Calculated properties

Compound & Space group & System & Functional & Remark & Result & lab value \\
\hline
B2 RhY & - & - & rev-vdW-DF2 & - & mean atomic volume 19.8 Å³ per atom & volume 19.77 Å³/atom (diffraction) \\
pyrope (Al$_2$Mg$_3$Si$_3$O$_{12}$) & - & using the r²SCAN-relaxed structure & TASK & - & theoretical minimum direct band gap 7.72 eV & band gap 8.7 eV (pyrope, 300 K, normal-incidence specular reflectance) \\
Ca2MgSi2O7 & P-421m & - & AM05 & - & cell length a 7.842 Å; c 5.004 Å & a = 7.837, c = 5.011 Å (akermanite, powder, XRD Rietveld refinement) \\
holmium orthoferrite perovskite & - & - & RPBE & - & cell length a 5.678 Å; b lattice parameter 7.734 Å; c 5.314 Å & a = 5.591, b = 7.602, c = 5.278 Å (diffraction, on the paper's own axes) \\
CuCdSe$_2$O$_6$ & No. 14 & - & HSE06+D3 & in its own antiferromagnetic order & total magnetic moment per atom 0.00 μB/atom & - \\
delafossite AgInO2 & R-3m & on the r2SCAN structure & LAK & - & theoretical minimum direct band gap 1.78 eV & smallest direct gap 3.0 eV (3-layer polytype, powder, diffuse reflectance) \\
hydrophilite (calcium chloride) & - & - & BLYP & - & formation energy per atom -2.55 eV/atom & formation enthalpy -796.2 kJ/mol (298 K) \\
CdBiO$_2$Cl & No. 11 & - & PBEsol & - & formation energy per atom -1.24 eV/atom & - \\
CaTaO$_2$N (calcium tantalum oxynitride) & No. 26 & - & r2SCAN & - & cohesion energy 6.77 eV/atom & - \\
Pb$_4$V$_2$O$_{21}$Se$_6$ & No. 43 & using the r²SCAN-relaxed structure & r²SCAN0 & - & theoretical VBM–CBM gap 4.50 eV & - \\
hexagonal lanthanum oxysulfide & - & - & optB86b-vdW & - & mean atomic volume 19.6 Å³ per atom & volume 19.70 Å³/atom (diffraction) \\
SrB$_4$O$_7$ (strontium tetraborate) & No. 31 & using the r²SCAN-relaxed structure & RPA & - & formation energy per atom -2.88 eV/atom & formation enthalpy -3332.6 kJ/mol (orthorhombic, 298 K) \\